Calculated properties

## Mg3Al4C4S (space group R-3m)
r2SCAN meta-GGA results
K0: 131 GPa

## Ag2ZnSiO4 (space group Pc)
r2SCAN meta-GGA results
K0: 113 GPa

## ordered Sr₂Ge₀.₅Si₀.₅B₂O₇ (space group P1)
r2SCAN meta-GGA results
K0: 106 GPa

## silver oxide AgO (space group Pm3̄n)
r2SCAN meta-GGA results
K0: 143 GPa

## Ca2TaSi6N11 (space group P4bm)
r2SCAN meta-GGA results
K0: 131 GPa

## PbBi₄Ta₂O₁₁Te (space group Pmc2₁)
r2SCAN meta-GGA results
K0: 67 GPa

## intermetallic LaCuZn₁₂ (space group Fm3̄c)
r2SCAN meta-GGA results
K0: 98 GPa

## LiCdAl3Sb4 (space group P-42m)
r²SCAN+rVV10 results
K0: 53 GPa

## YScO2S (space group P3m1)
r2SCAN meta-GGA results
K0: 135 GPa

## NdZn2Al2 (space group I4/mmm)
r2SCAN meta-GGA results
K0: 86 GPa

## BiAlCl6 (space group R3)
r2SCAN meta-GGA results
K0: 11 GPa

## B2 VTc
DFT (PBEsol) results
K0: 279 GPa

## copper magnesium aluminum telluride CuMg₂AlTe₄ (space group I4̄)
r²SCAN+rVV10 results
K0: 47 GPa

## zinc scandium hafnium nitride ZnSc₈Hf₆N₁₅ (space group C2/m)
DFT (PBEsol) results
K0: 237 GPa

## tetragonal GeP (space group I4mm)
r2SCAN meta-GGA results
K0: 85 GPa

## AcIn3 (space group Pm-3m)
DFT (PBEsol) results
K0: 53 GPa

## MgBe3Se4 (space group P-43m)
r2SCAN meta-GGA results
K0: 70 GPa

## BiHg₂TaO₃F₃ (space group Pc)
r²SCAN+rVV10 results
K0: 70 GPa

## Ge₃P₄ (space group I4̄2m)
r2SCAN meta-GGA results
K0: 58 GPa

## Be₃Sn₂P₄Se (space group I4̄m2)
r2SCAN meta-GGA results
K0: 80 GPa

## Ga₃Te₂Se (space group Cmcm)
r²SCAN+rVV10 results
K0: 27 GPa

## antifluorite Mg₂Sn (space group Fm3̄m)
r²SCAN+rVV10 results
K0: 47 GPa
experiment: bulk modulus = 41.3 GPa (single crystal, from measured single-crystal elastic constants)

## LaSiI (space group P-3m1)
r2SCAN meta-GGA results
K0: 21 GPa

## HfTa8Pt8AuGa9 (space group P31m)
r2SCAN meta-GGA results
K0: 186 GPa